Computed values

Li2RaZnAs2 (space group P3m1, #156)
functional: HSE
calculated Eg^dir: 0.74 eV

BaP2N4 (space group Ima2, #46)
functional: HSE
calculated Eg^dir: 4.38 eV

InGaS2 (space group Pmn2_1, #31)
functional: HSE
calculated Eg^dir: 2.84 eV

DyBS3 (space group P6_3/m, #176)
functional: HSE
remark: 4f levels left out
calculated Eg^dir: 2.88 eV

CsRbPa2S6 (space group Fm-3m, #225)
functional: HSE
calculated Eg^dir: 2.11 eV

Rb2NiS2 (space group Immm, #71)
functional: HSE
calculated Eg^dir: 3.07 eV

Cs2MoO4 (space group C2/m, #12)
functional: GGA-PBE
calculated Eg^dir: 4.54 eV

half-Heusler ZrCoBi
functional: HSE
calculated Eg^dir: 2.27 eV

CuNiO2 (space group C2/m, #12)
functional: HSE
calculated Eg^dir: 3.69 eV
crystal density: 6.66 g cm⁻³

Te7SCl2 (space group Cm, #8)
functional: HSE
calculated Eg^dir: 1.60 eV

Cs2NbBr6 (space group I4/mmm, #139)
functional: HSE
calculated Eg^dir: 1.45 eV

Rb4Au2Te (space group I4/mmm, #139)
functional: HSE
calculated Eg^dir: 2.20 eV

PoTe2 (space group P-3m1, #164)
functional: r²SCAN+rVV10
calculated Eg^dir: 0.49 eV

MnFeO2(OH)2 (space group P2_1, #4)
functional: r²SCAN
calculated Eg^dir: 0.93 eV

delafossite AgFeO2 (space group R-3m, #166)
functional: GGA-PBE
calculated Eg^dir: 0.23 eV
expt.: optical gap 1.82 eV (3-layer polytype, powder, diffuse reflectance)

KNaAg2O4 (space group Pmmn)
functional: HSE
calculated Eg^dir: 2.83 eV

K2HgIBr3 (space group P2_1, #4)
functional: HSE
calculated Eg^dir: 3.39 eV

LiAg3O2 (space group Ibam)
functional: HSE
calculated Eg^dir: 1.84 eV

Ba2CoO3 (space group P4/nmm)
functional: r²SCAN
calculated Eg^dir: 0.85 eV

Li5PO (space group C2/m, #12)
functional: HSE
calculated Eg^dir: 2.62 eV

PbSn2BrF5 (space group P4mm)
functional: HSE
calculated Eg^dir: 3.43 eV

Cs2Os2O9 (space group P1, #1)
functional: r²SCAN
calculated Eg^dir: 1.92 eV

K2LiMoCl6 (space group R3, #146)
functional: r²SCAN+U+rVV10
calculated Eg^dir: 3.56 eV

KLaAlF7 (space group P2_1, #4)
functional: r²SCANh
calculated Eg^dir: 8.79 eV
crystal density: 4.04 g cm⁻³